First-principles data

orthorhombic SrGeOSe₂ (P2₁2₁2₁), (100) slab, thickness t = 4.6 Å; BEEF-vdW; EA 3.49 eV
orthorhombic Pt₆Ni₅Zn (Immm); PBEsol; volume per atom 13.0 Å^3/atom
tetragonal MnFe₂Pt (I4/mmm); MACE-MPA-0 (machine-learned potential) (remark: not the ground state; doubtful: it relaxed to a cell whose proportions differ from the given one's by over 8%); formation energy from the elements -0.13 eV per atom
Cu4ZnCoPb2Se8 (Amm2); HSE06; calculated energy band gap 0.00 eV
monoclinic ScHf₅C₆ (C2/m), (010) slab, thickness t = 4.9 Å; PBEsol; work function 3.82 eV
tetragonal Ag₄Al₅ (I4/mmm); EAM (force field) (remark: without LO-TO splitting); highest-frequency Γ mode without LO–TO splitting 254 cm⁻¹
cubic SrCuTiH₆ (F4̄3m), Ti_Sr⁰ defect, supercell of 36 atoms; LDA; density of states within about 0.4 eV of the Fermi energy 0.358 states/eV per atom; spin polarization near the Fermi level 29.97 %; total magnetic moment per cell 6.043 Bohr magnetons; maximum atom-resolved spin moment 1.573 Bohr magnetons
gamma′-tetracobalt nitride, P_N defect, substituted fraction x = 1/8; r2SCAN; substitution energy E_sub 1.72 eV
PdSnSe4 (P21/c); r2SCAN; density of states within about 0.4 eV of the Fermi energy 0.417 states/eV per atom
orthorhombic vanadium(IV) oxide (Cmcm), (110) slab, thickness t = 9.3 Å; r2SCAN; maximum atom-resolved spin moment 1.173 Bohr magnetons
Ba₃AuAg₃, (100) slab, about 11 Å thick, orientation given in the ordered crystal's axes, with cadmium in place of the outermost silver; optPBE-vdW; work function 2.72 eV
monoclinic Zr₂B (C2/m); r2SCAN; volume per atom 16.9 Å^3/atom
orthorhombic HfAgAu₃ (Amm2); r2SCAN; formation energy from the elements -0.29 eV per atom
orthorhombic CaMg₂Ir (Cmcm); HSE06; density of states within about 0.4 eV of the Fermi energy 0.348 states/eV per atom
tetragonal selenious anhydride (P4₁2₁2); r2SCAN; volume per atom 14.4 Å^3/atom; vs experiment: SeO2 (P42/mbc): volume 14.75 Å³/atom (286 K, diffraction)
BaAu4As2 (C2/m); MACE-MPA-0 (machine-learned potential) (remark: without LO-TO splitting); highest-frequency Γ mode without LO–TO splitting 181 cm⁻¹
MgZn2Se2Te (P3m1), Bi substituting for Se (site 4 of 4), 1 in 12; r²SCAN+D3(BJ)-ATM (remark: doubtful: the moment doesn't fit the electron count, so bands are partly filled on this k-mesh); total magnetic moment per cell 0.741 Bohr magnetons; maximum atom-resolved spin moment 0.170 Bohr magnetons
V5Se2S2 (C2/m), (001) surface, 19.3 Å film; HSE06 (remark: doubtful: it includes the strain energy of another functional's geometry); γ_surf 0.66 J/m²
tetragonal NiAu₄Cu₅ (P4/mmm); optPBE-vdW (remark: doubtful: it includes the strain energy of another functional's geometry); formation energy from the elements -0.01 eV per atom
NpAsTe (P4/nmm), (100) surface, 8.1 Å film; r2SCAN (remark: doubtful: the cell isn't fully relaxed); net spin moment 1.30 μB/atom
monoclinic Y₈ZnAl₂ (C2/m); HSE06; density of states within about 0.4 eV of the Fermi energy 0.769 states/eV per atom
Sc₂PdCu₂, (110) slab, thickness: approx. 12 Å, indexing: ordered cell; HSE12; density of states within about 0.2 eV of the Fermi energy 0.422 states/eV per atom
hexagonal Ba₂Mg₆Sn₃ (P6̄2m), (101̄0) slab, thickness t = 22.7 Å; HISS; density of states within about 0.2 eV of the Fermi energy 0.273 states/eV per atom
trigonal WSi₂C₃ (P3m1), B_C defect (next to 4 Si), substituted fraction x = 1/12; PBEsol; substitution energy E_sub 1.42 eV